| Crystal | Space group | System | measured | Theory | Remark | Result |
|---|---|---|---|---|---|---|
| Cu2ZnGe5P8 | P-4 | temperature: 300 | - | Boltzmann equation in r²SCAN+rVV10 | - | mean phonon thermal conductivity κ_ph at 300 K calculated using r2SCAN with van der Waals corrections 40.5 W m-1 K-1; κ_lat along the lowest-conductivity axis (T = 300 K, BTE, r²SCAN) 38.15 W m-1 K-1; κ_L anisotropy (max/min) at 300 K from the r²SCAN phonon BTE 1.09; mean relative phonon linewidth at 300 K (BTE, r2SCAN) 0.59 % |
| Cs5InPb8 | R-3m | temperature: 300 | - | Boltzmann equation in r²SCAN+rVV10 | - | mean phonon thermal conductivity κ_ph at 300 K calculated using r2SCAN with van der Waals corrections 0.21 W m-1 K-1; κ_lat along the lowest-conductivity axis (T = 300 K, BTE, r²SCAN) 0.19 W m-1 K-1; κ_L anisotropy (max/min) at 300 K from the r²SCAN phonon BTE 1.20; mean relative phonon linewidth at 300 K (BTE, r2SCAN) 5.45 %; fractional contribution of intermode tunnelling to κ_ph at T = 300 K from the phonon Boltzmann equation in r2SCAN 22.38 % |
| HgBeTe2 | I-42d | temperature: 300 | - | Boltzmann equation in r²SCAN+rVV10 | - | mean phonon thermal conductivity κ_ph at 300 K calculated using r2SCAN with van der Waals corrections 1.72 W m-1 K-1; κ_lat along the lowest-conductivity axis (T = 300 K, BTE, r²SCAN) 1.60 W m-1 K-1; κ_L anisotropy (max/min) at 300 K from the r²SCAN phonon BTE 1.11; mean relative phonon linewidth at 300 K (BTE, r2SCAN) 2.40 %; fractional contribution of intermode tunnelling to κ_ph at T = 300 K from the phonon Boltzmann equation in r2SCAN 5.00 % |
| GeSiB5 | Cm | temperature: 300 | - | Boltzmann equation in r²SCAN+rVV10 | - | mean phonon thermal conductivity κ_ph at 300 K calculated using r2SCAN with van der Waals corrections 69.0 W m-1 K-1; κ_lat along the lowest-conductivity axis (T = 300 K, BTE, r²SCAN) 61.42 W m-1 K-1; κ_L anisotropy (max/min) at 300 K from the r²SCAN phonon BTE 1.20; mean relative phonon linewidth at 300 K (BTE, r2SCAN) 0.36 %; fractional contribution of intermode tunnelling to κ_ph at T = 300 K from the phonon Boltzmann equation in r2SCAN 0.21 % |
| Cs2CdGeTe4 | Fddd | temperature: 300 | - | Boltzmann equation in r²SCAN+rVV10 | - | mean phonon thermal conductivity κ_ph at 300 K calculated using r2SCAN with van der Waals corrections 0.37 W m-1 K-1; κ_lat along the lowest-conductivity axis (T = 300 K, BTE, r²SCAN) 0.28 W m-1 K-1; κ_L anisotropy (max/min) at 300 K from the r²SCAN phonon BTE 1.88; mean relative phonon linewidth at 300 K (BTE, r2SCAN) 4.55 %; fractional contribution of intermode tunnelling to κ_ph at T = 300 K from the phonon Boltzmann equation in r2SCAN 24.79 % |
| ZnAlAsSe | R3m | temperature: 300 | - | Boltzmann equation in r²SCAN+rVV10 | - | mean phonon thermal conductivity κ_ph at 300 K calculated using r2SCAN with van der Waals corrections 19.3 W m-1 K-1; κ_lat along the lowest-conductivity axis (T = 300 K, BTE, r²SCAN) 16.93 W m-1 K-1; κ_L anisotropy (max/min) at 300 K from the r²SCAN phonon BTE 1.21; mean relative phonon linewidth at 300 K (BTE, r2SCAN) 0.63 %; fractional contribution of intermode tunnelling to κ_ph at T = 300 K from the phonon Boltzmann equation in r2SCAN 0.43 % |
| Cs2HgSnTe4 | I-42m | temperature: 300 | - | Boltzmann equation in r²SCAN+rVV10 | - | mean phonon thermal conductivity κ_ph at 300 K calculated using r2SCAN with van der Waals corrections 0.64 W m-1 K-1; κ_lat along the lowest-conductivity axis (T = 300 K, BTE, r²SCAN) 0.51 W m-1 K-1; κ_L anisotropy (max/min) at 300 K from the r²SCAN phonon BTE 1.79; mean relative phonon linewidth at 300 K (BTE, r2SCAN) 4.00 %; fractional contribution of intermode tunnelling to κ_ph at T = 300 K from the phonon Boltzmann equation in r2SCAN 10.00 % |
| CuBe2AlTe4 | I-42m | temperature: 300 | - | Boltzmann equation in r²SCAN+rVV10 | - | mean phonon thermal conductivity κ_ph at 300 K calculated using r2SCAN with van der Waals corrections 18.8 W m-1 K-1; κ_lat along the lowest-conductivity axis (T = 300 K, BTE, r²SCAN) 17.80 W m-1 K-1; κ_L anisotropy (max/min) at 300 K from the r²SCAN phonon BTE 1.09; mean relative phonon linewidth at 300 K (BTE, r2SCAN) 0.70 %; fractional contribution of intermode tunnelling to κ_ph at T = 300 K from the phonon Boltzmann equation in r2SCAN 0.35 % |
| BeInAsTe | R3m | temperature: 300 | - | Boltzmann equation in r²SCAN+rVV10 | - | mean phonon thermal conductivity κ_ph at 300 K calculated using r2SCAN with van der Waals corrections 20.1 W m-1 K-1; κ_lat along the lowest-conductivity axis (T = 300 K, BTE, r²SCAN) 16.22 W m-1 K-1; κ_L anisotropy (max/min) at 300 K from the r²SCAN phonon BTE 1.36; mean relative phonon linewidth at 300 K (BTE, r2SCAN) 0.74 %; fractional contribution of intermode tunnelling to κ_ph at T = 300 K from the phonon Boltzmann equation in r2SCAN 0.22 % |
| MoSCl | F-43m | temperature: 300 | - | Boltzmann equation in r²SCAN+rVV10 | - | mean phonon thermal conductivity κ_ph at 300 K calculated using r2SCAN with van der Waals corrections 7.8 W m-1 K-1; κ_lat along the lowest-conductivity axis (T = 300 K, BTE, r²SCAN) 7.80 W m-1 K-1; κ_L anisotropy (max/min) at 300 K from the r²SCAN phonon BTE 1.00; mean relative phonon linewidth at 300 K (BTE, r2SCAN) 0.50 %; fractional contribution of intermode tunnelling to κ_ph at T = 300 K from the phonon Boltzmann equation in r2SCAN 1.00 % |
| half-Heusler ZrRuTe | - | temperature: 300 | - | Boltzmann equation in r²SCAN+rVV10 | - | mean phonon thermal conductivity κ_ph at 300 K calculated using r2SCAN with van der Waals corrections 19.4 W m-1 K-1; κ_lat along the lowest-conductivity axis (T = 300 K, BTE, r²SCAN) 19.35 W m-1 K-1; κ_L anisotropy (max/min) at 300 K from the r²SCAN phonon BTE 1.00; mean relative phonon linewidth at 300 K (BTE, r2SCAN) 0.33 %; fractional contribution of intermode tunnelling to κ_ph at T = 300 K from the phonon Boltzmann equation in r2SCAN 0.49 % |
| CaCd2Sb2 | P-3m1 | temperature: 300 | thermal conductivity = 1.06 W/(m K) (295 K, less the electrons' part, measured total less a negligible Wiedemann-Franz part) | Boltzmann equation in r²SCAN+rVV10 | - | mean phonon thermal conductivity κ_ph at 300 K calculated using r2SCAN with van der Waals corrections 2.17 W m-1 K-1; κ_lat along the lowest-conductivity axis (T = 300 K, BTE, r²SCAN) 1.77 W m-1 K-1; κ_L anisotropy (max/min) at 300 K from the r²SCAN phonon BTE 1.34; mean relative phonon linewidth at 300 K (BTE, r2SCAN) 3.60 %; fractional contribution of intermode tunnelling to κ_ph at T = 300 K from the phonon Boltzmann equation in r2SCAN 6.00 % |
| CsNdO2 | P6_3/mmc | temperature: 300 | - | Boltzmann equation in r²SCAN+rVV10 | - | mean phonon thermal conductivity κ_ph at 300 K calculated using r2SCAN with van der Waals corrections 6.41 W m-1 K-1; κ_lat along the lowest-conductivity axis (T = 300 K, BTE, r²SCAN) 4.41 W m-1 K-1; κ_L anisotropy (max/min) at 300 K from the r²SCAN phonon BTE 1.68; mean relative phonon linewidth at 300 K (BTE, r2SCAN) 2.30 %; fractional contribution of intermode tunnelling to κ_ph at T = 300 K from the phonon Boltzmann equation in r2SCAN 3.00 % |
| MgZnTe2 | P-4m2 | temperature: 300 | - | Boltzmann equation in r²SCAN+rVV10 | - | mean phonon thermal conductivity κ_ph at 300 K calculated using r2SCAN with van der Waals corrections 11.7 W m-1 K-1; κ_lat along the lowest-conductivity axis (T = 300 K, BTE, r²SCAN) 10.54 W m-1 K-1; κ_L anisotropy (max/min) at 300 K from the r²SCAN phonon BTE 1.17; mean relative phonon linewidth at 300 K (BTE, r2SCAN) 0.90 %; fractional contribution of intermode tunnelling to κ_ph at T = 300 K from the phonon Boltzmann equation in r2SCAN 0.00 % |
| NaCaTmS3 | Imm2 | temperature: 300 | - | Boltzmann equation in r²SCAN+rVV10 | - | mean phonon thermal conductivity κ_ph at 300 K calculated using r2SCAN with van der Waals corrections 7 W m-1 K-1; κ_lat along the lowest-conductivity axis (T = 300 K, BTE, r²SCAN) 4.31 W m-1 K-1; κ_L anisotropy (max/min) at 300 K from the r²SCAN phonon BTE 2.15; mean relative phonon linewidth at 300 K (BTE, r2SCAN) 1.60 %; fractional contribution of intermode tunnelling to κ_ph at T = 300 K from the phonon Boltzmann equation in r2SCAN 2.19 % |
| RbTlGa2Te3 | C2/m | temperature: 300 | - | Boltzmann equation in r²SCAN+rVV10 | - | mean phonon thermal conductivity κ_ph at 300 K calculated using r2SCAN with van der Waals corrections 0.62 W m-1 K-1; κ_lat along the lowest-conductivity axis (T = 300 K, BTE, r²SCAN) 0.44 W m-1 K-1; κ_L anisotropy (max/min) at 300 K from the r²SCAN phonon BTE 2.08; mean relative phonon linewidth at 300 K (BTE, r2SCAN) 5.08 %; fractional contribution of intermode tunnelling to κ_ph at T = 300 K from the phonon Boltzmann equation in r2SCAN 27.54 % |
| ZnBe3Te4 | P-43m | temperature: 300 | - | Boltzmann equation in r²SCAN+rVV10 | - | mean phonon thermal conductivity κ_ph at 300 K calculated using r2SCAN with van der Waals corrections 26.1 W m-1 K-1; κ_lat along the lowest-conductivity axis (T = 300 K, BTE, r²SCAN) 26.07 W m-1 K-1; κ_L anisotropy (max/min) at 300 K from the r²SCAN phonon BTE 1.00; mean relative phonon linewidth at 300 K (BTE, r2SCAN) 0.42 %; fractional contribution of intermode tunnelling to κ_ph at T = 300 K from the phonon Boltzmann equation in r2SCAN 0.79 % |
| InAl3Sb4 | P-43m | temperature: 300 | - | Boltzmann equation in r²SCAN+rVV10 | - | mean phonon thermal conductivity κ_ph at 300 K calculated using r2SCAN with van der Waals corrections 20.9 W m-1 K-1; κ_lat along the lowest-conductivity axis (T = 300 K, BTE, r²SCAN) 20.92 W m-1 K-1; κ_L anisotropy (max/min) at 300 K from the r²SCAN phonon BTE 1.00; mean relative phonon linewidth at 300 K (BTE, r2SCAN) 0.36 %; fractional contribution of intermode tunnelling to κ_ph at T = 300 K from the phonon Boltzmann equation in r2SCAN 0.64 % |
| ordered BeSe0.8S0.2 | I-4 | temperature: 300 | - | Boltzmann equation in r²SCAN+rVV10 | - | mean phonon thermal conductivity κ_ph at 300 K calculated using r2SCAN with van der Waals corrections 56.8 W m-1 K-1; κ_lat along the lowest-conductivity axis (T = 300 K, BTE, r²SCAN) 56.29 W m-1 K-1; κ_L anisotropy (max/min) at 300 K from the r²SCAN phonon BTE 1.03; mean relative phonon linewidth at 300 K (BTE, r2SCAN) 0.21 %; fractional contribution of intermode tunnelling to κ_ph at T = 300 K from the phonon Boltzmann equation in r2SCAN 0.21 % |
| CsNaGd2S4 | R-3m | temperature: 300 | - | Boltzmann equation in r²SCAN+rVV10 | without scattering by spins | mean phonon thermal conductivity κ_ph at 300 K calculated using r2SCAN with van der Waals corrections 3.5 W m-1 K-1; κ_lat along the lowest-conductivity axis (T = 300 K, BTE, r²SCAN) 1.67 W m-1 K-1; κ_L anisotropy (max/min) at 300 K from the r²SCAN phonon BTE 2.61 |
| Sc25Pt4Au21Sn21Sb4 | R3m | temperature: 300 | - | Boltzmann equation in r²SCAN+rVV10 | - | mean phonon thermal conductivity κ_ph at 300 K calculated using r2SCAN with van der Waals corrections 8.4 W m-1 K-1; κ_lat along the lowest-conductivity axis (T = 300 K, BTE, r²SCAN) 8.04 W m-1 K-1; κ_L anisotropy (max/min) at 300 K from the r²SCAN phonon BTE 1.14; mean relative phonon linewidth at 300 K (BTE, r2SCAN) 0.63 % |
| InIrS3 | I41/amd | temperature: 300 | - | Boltzmann equation in r²SCAN+rVV10 | - | mean phonon thermal conductivity κ_ph at 300 K calculated using r2SCAN with van der Waals corrections 8 W m-1 K-1; κ_lat along the lowest-conductivity axis (T = 300 K, BTE, r²SCAN) 5.95 W m-1 K-1; κ_L anisotropy (max/min) at 300 K from the r²SCAN phonon BTE 1.53; mean relative phonon linewidth at 300 K (BTE, r2SCAN) 0.81 %; fractional contribution of intermode tunnelling to κ_ph at T = 300 K from the phonon Boltzmann equation in r2SCAN 3.28 % |
| W2Se3S | P3m1 | temperature: 300 | - | Boltzmann equation in r²SCAN+rVV10 | - | mean phonon thermal conductivity κ_ph at 300 K calculated using r2SCAN with van der Waals corrections 47.1 W m-1 K-1; κ_lat along the lowest-conductivity axis (T = 300 K, BTE, r²SCAN) 1.93 W m-1 K-1; κ_L anisotropy (max/min) at 300 K from the r²SCAN phonon BTE 36.15; mean relative phonon linewidth at 300 K (BTE, r2SCAN) 0.19 %; fractional contribution of intermode tunnelling to κ_ph at T = 300 K from the phonon Boltzmann equation in r2SCAN 0.05 % |
| ordered Sn0.375Ge0.5Si0.125 | I-42m | temperature: 300 | - | Boltzmann equation in r²SCAN+rVV10 | - | mean phonon thermal conductivity κ_ph at 300 K calculated using r2SCAN with van der Waals corrections 23.5 W m-1 K-1; κ_lat along the lowest-conductivity axis (T = 300 K, BTE, r²SCAN) 21.98 W m-1 K-1; κ_L anisotropy (max/min) at 300 K from the r²SCAN phonon BTE 1.10; mean relative phonon linewidth at 300 K (BTE, r2SCAN) 0.44 %; fractional contribution of intermode tunnelling to κ_ph at T = 300 K from the phonon Boltzmann equation in r2SCAN 0.33 % |